First-principles data

According to DFT (PBEsol), a film, in (110) orientation, of Al3PtCo2 (thickness ≈ 8 Å, indices referred to the ordered cell) has a density of electronic states g(E) within roughly 0.2 eV on either side of the Fermi level of 0.656 states/eV per atom, a spin polarization near E_F of -20.10 % and a maximum site-projected spin moment of 0.783 Bohr magnetons.
At the HISS level, a (001) film of TiTaSn (about 7 Å thick, with Sb for the outermost Sn) shows a density of electronic states g(E) within roughly 0.2 eV on either side of the Fermi level of 0.380 states/eV per atom.
According to HSEsol, the (110) face of Mg2SeTe [#123] (11.4 Å slab) (remark: doubtful: it includes the strain energy of another functional's geometry) has a surface formation energy of 0.26 J/m².
At the hybrid DFT (HSE06) level, the (010) face of Ga2ZnSr2 [#12] (7.1 Å slab) shows a density of electronic states g(E) within roughly 0.2 eV on either side of the Fermi level of 0.505 states/eV per atom.
At the hybrid DFT (HSE06) level, Nb2FeS6 [#12] shows a maximum site-projected spin moment of 2.603 Bohr magnetons.
In the lab, LaVO4 (P21/c) shows a volume of 13.91 Å³/atom (diffraction). At the MACE-MPA-0 (machine-learned potential) level, tetragonal lanthanum vanadate shows a cell volume per atom of 15.6 Å3/atom.
At the hybrid DFT (HSE06) level, SrMgSe2 [R-3m] shows a formation energy from the elements of -1.78 eV/atom.
At the rVV10 level, VNbMo2Se8 [#25] shows a magnetic moment per atom of 0.05 Bohr magnetons per atom.
At the DFT (r2SCAN) level, a neutral Ti-site vacancy (14-fold site) in Ti5Ge2Si [#69] (32-atom simulation cell) shows an average outward movement of the atoms coordinating the defect site of 0.003 Å and a max. displacement of host atoms of 0.151 Å.
According to DFT (LDA), a film, in (0001) orientation, of Ru2Mo (thickness ≈ 13 Å, Co substituted for the outermost Ru) has a magnetic moment per atom of 0.12 Bohr magnetons per atom.
According to rev-vdW-DF2, a neutral Ba vacancy in BaSn2Ge2 [I4/mmm] (25-atom cell) has a density of electronic states g(E) within roughly 0.4 eV on either side of the Fermi level of 0.422 states/eV per atom.
According to hybrid DFT (HSE06), CdNiF4 [Cmmm] has a cell volume per atom of 13.3 Å3/atom.
At the DFT (r2SCAN) level, Al8Pt23Sn [#123] shows an a of 7.839 Å and a cell parameter along the c axis of 7.751 Å.
At the DFT (r2SCAN) level, O substituting for N (next to 3 W and 3 Y) in YWN2 [Pnma] (1 in 16) shows a ΔE_sub of -1.81 eV.
At the hybrid DFT (HSE06) level, Pb incorporated on the Ga sublattice (site 1 of 4) in Ga4InBP6 [#1] (substitution level 1/8) (remark: doubtful: it includes the strain energy of another functional's geometry) shows a ΔE_sub of 2.40 eV.
According to DFT (PBEsol), the (11-20) face of HgNaCsF6 [#149] (11.8 Å slab) has an ionization energy of 7.67 eV.
At the DFT (r2SCAN) level, AlZn2Ag4 [#65] (remark: doubtful) shows a density of electronic states g(E) within roughly 0.4 eV on either side of the Fermi level of 0.262 states/eV per atom.
According to DFT (PBEsol), the (001) face of lithium superoxide (LiO2) [#61] (11.0 Å slab) has an ionization energy of 4.82 eV.
At the HSE06+D3 level, an isolated sheet of CdLiI3 [#12] (2-layer slab) shows a cleavage energy E_cl of 0.15 J/m².
At the hybrid DFT (HSE06) level, Ca incorporated on the Na sublattice in SnAgBaNaSe4 [#82] (substitution level 1/4) (remark: doubtful: it includes the strain energy of another functional's geometry) shows a ΔE_sub of -0.10 eV.
In the lab, Mg3N2 (Ia-3) shows a formation enthalpy of -110.24 kcal/mol, or -0.9561 eV/atom (298.15 K). According to DFT (LDA), cubic magnesium nitride (remark: doubtful: it includes the strain energy of another functional's geometry) has a formation energy from the elements of -0.89 eV/atom.
According to HSEsol, Al4GaN5 [#82] has a theoretical energy gap of 4.51 eV.
According to r2SCAN+rVV10, a neutral Ir vacancy (site 2 of 3) in La2Ir4CoAs3 [P-4m2] (30-atom cell, from the pure elements) (remark: doubtful: it includes the strain energy of another functional's geometry) has an E_f of 0.67 eV.
According to hybrid DFT (HSE06), a neutral Cr vacancy in CeCr2CSi2 [P4/mmm] (24-atom cell, from the pure elements) (remark: doubtful: it includes the strain energy of another functional's geometry) has an E_f of 1.44 eV.